Calculated properties

BaMgAg4Zn2 [R-3m] by r2SCAN -> calculated electronic band gap 0.00 eV
TiZnBaF7 [#14] by HSE06 -> calculated electronic band gap 3.42 eV
SnAlPt4Sc2 [#38] by r2SCAN -> calculated electronic band gap 0.00 eV
YGdAsI2 [#156] by HSE06 -> calculated electronic band gap 0.00 eV
Ga2NiBa [#63] by r2SCAN -> calculated electronic band gap 0.00 eV
zinc blende InAs by HSE06 -> calculated electronic band gap 0.43 eV; vs experiment: band gap 0.36 eV
AcCo3K2F12 [#148] by HSE06 -> calculated electronic band gap 0.00 eV
MnCs2Cl5 [#107] by HSE06 -> calculated electronic band gap 1.98 eV
KMnCrSe3 [P21/m] by HSE06 -> calculated electronic band gap 1.87 eV
NH4AuI3 [P-1] by r²SCAN+rVV10 -> calculated electronic band gap 0.00 eV
NaNbN2 [R-3m] by GW (G0W0@r²SCAN) -> calculated electronic band gap 1.81 eV
C6H4F8N2P4 [#2] by HSE06 -> calculated electronic band gap 5.15 eV
PmPbTlBr6 [#163] by HSE06 (remark: 4f levels left out) -> calculated electronic band gap 4.29 eV
C9H11ClN4 [P-1] by HSE06 -> calculated electronic band gap 3.99 eV
CaWO4 [I41/a] by HSE06 -> calculated electronic band gap 5.70 eV
CrPSe4 [#2] by HSE06 -> calculated electronic band gap 1.58 eV
HfMoN2 [Pnma] by HSE06 -> calculated electronic band gap 0.00 eV
Sc3Ag4Si4 [Immm] by r2SCAN -> calculated electronic band gap 0.00 eV
Al2GaSc9 [#123] by r2SCAN -> calculated electronic band gap 0.00 eV
NbCaO3 [#74] by HSE06 -> calculated electronic band gap 0.00 eV
C18H15ClN2O2 [P-1] by r²SCAN+rVV10 -> calculated electronic band gap 3.29 eV
UCr3Na4O14 [#2] by HSE06 -> calculated electronic band gap 3.86 eV
Ti2VPd9 [P4/mmm] by r2SCAN -> calculated electronic band gap 0.00 eV
CsRb4CuP2 [P63/mmc] by HSE06 -> calculated electronic band gap 0.87 eV
Zr2FeNaF11 [#12] by HSE06 -> calculated electronic band gap 3.80 eV
TcTeS [F-43m] by r2SCAN -> calculated electronic band gap 0.00 eV
FeCoLi4O6 [#1] by r²SCAN+U -> calculated electronic band gap 0.77 eV
H6O2LiTiF6 [#12] by HSE06 -> calculated electronic band gap 3.55 eV
LiEu2Pd4Si3 [P-4m2] by r2SCAN -> calculated electronic band gap 0.00 eV
Pd12Ba2P7 [#147] by r2SCAN -> calculated electronic band gap 0.00 eV
C16H12FeN8 [#15] by HSE06 -> calculated electronic band gap 2.73 eV
Na4Pd(PO4)2 [C2/m] by HSE06 -> calculated electronic band gap 4.15 eV